Calculated properties

GaInNSb (Pmm2) | DFT (PBEsol) | atomic volume 20.9 Å^3/atom
SnGeSe$_2$ (Pmc2$_1$) | rev-vdW-DF2 | atomic volume 25.3 Å^3/atom
Zn$_2$CdMg$_3$O$_6$ (Cm), +1.5% [010] uniaxial strain | MACE-MPA-0 (machine-learned potential) | atomic volume 13.0 Å^3/atom
Hg6S5Se (P3m1) | WC | atomic volume 26.3 Å^3/atom
Ir$_9$Gd$_4$Si$_5$ (R$\bar{3}$m) | PBE+U | atomic volume 17.0 Å^3/atom
AlIn$_3$Sc$_2$N$_6$ (Pm), +1% [100] uniaxial strain | DFT (PBEsol) | atomic volume 11.5 Å^3/atom
beta-Lu$_2$Si$_2$O$_7$ | optB88-vdW | atomic volume 12.7 Å^3/atom [observed: volume = 12.51 Å³/atom (293 K, diffraction)]
YNaAsBr (R3m), pressure: 4 GPa | PET-OMAD-S (machine-learned potential) | atomic volume 23.8 Å^3/atom
SnPb$_4$S$_4$Te (R3m), +3% [010] uniaxial strain | DFT (PBEsol) | atomic volume 26.9 Å^3/atom
Ti3Ta3Al2C4 (P3m1), -1% biaxial strain in the (10-10) plane | DFT (PBE) | atomic volume 12.8 Å^3/atom
As$_2$SiO$_5$ (Cmc2$_1$) | AM05 (remark: doubtful: it relaxed to a cell whose proportions differ from the given one's by over 8%) | atomic volume 13.2 Å^3/atom
HgPbTe$_2$ (R$\bar{3}$m), pressure: 3 GPa | DFT (PBEsol) | atomic volume 28.5 Å^3/atom
TiC (P63/mmc) | RPBE | atomic volume 12.4 Å^3/atom [observed: TiC (Fm-3m): volume = 10.13 Å³/atom (diffraction)]
ScLuCsCAs (P4mm) | PET-OMat-S (machine-learned potential) | atomic volume 31.3 Å^3/atom
HfTaC$_2$ (P$\bar{3}$m1) | revTPSS | atomic volume 12.3 Å^3/atom
Fe$_2$SrP$_4$O$_{14}$ (P$\bar{1}$), biaxial ε$_∥$ = -3%, (001) plane | DFT (PBEsol) (remark: not the ground state) | atomic volume 11.9 Å^3/atom [observed: unstrained Fe2SrP4O14 (P-1): volume = 12.15 Å³/atom (298 K, diffraction)]
VCoO$_4$ (Cmmm) | DFT (PBEsol) | atomic volume 9.0 Å^3/atom
In$_3$GaN$_4$ (P$\bar{4}$3m) | DFT-LDA | atomic volume 14.2 Å^3/atom
HfGeSi$_4$N$_8$ (I$\bar{4}$), biaxial ε$_∥$ = -1.5%, (001) plane | DFT (PBE) | atomic volume 10.8 Å^3/atom
GeSi5C6 (P3m1) | DFT (PBEsol) | atomic volume 10.7 Å^3/atom
Hg$_2$CuZr (F$\bar{4}$3m), biaxial ε$_∥$ = +1%, (001) plane | r2SCAN meta-GGA | atomic volume 18.8 Å^3/atom [observed: unstrained Hg2CuZr (F-43m): volume = 21.07 Å³/atom (diffraction)]
Nb$_2$Ti$_2$HfN$_5$ (R3m) | DFT (PBEsol) | atomic volume 10.2 Å^3/atom
AlGaCu$_2$O$_4$ (P$\bar{3}$m1) | SevenNet-l3i5+D3(BJ) (machine-learned potential) | atomic volume 10.5 Å^3/atom
Zn$_2$STe (P3m1), pressure: 1 GPa | DFT (PBE) | atomic volume 24.3 Å^3/atom
BaPtP (P213) | DFT (PBEsol) | atomic volume 23.1 Å^3/atom
AlBAs2 (Pmm2) | PET-OMat-S+D3(BJ) (machine-learned potential) (remark: doubtful: it relaxed to a cell whose proportions differ from the given one's by over 8%) | atomic volume 20.3 Å^3/atom
Co2NiSi6 (P-3m1), -3.6% biaxial strain in the (0001) plane | r2SCAN meta-GGA | atomic volume 12.1 Å^3/atom
TaAs (I4$_1$md) | PET-MAD-S 1.6 (machine-learned potential) | atomic volume 17.3 Å^3/atom
LuScSi2O7 (C2), +0.8% biaxial strain in the (010) plane | DFT (PBEsol) | atomic volume 12.0 Å^3/atom
ScCsTl$_2$F$_6$ (I4/m), pressure: 8 GPa | DFT (PBEsol) | atomic volume 17.0 Å^3/atom
MgO | r2SCAN meta-GGA | atomic volume 9.3 Å^3/atom [observed: volume = 9.34 Å³/atom (diffraction)]
Sc$_2$GeSi (Amm2), biaxial ε$_∥$ = +0.5%, (001) plane | DFT (PBE) | atomic volume 18.8 Å^3/atom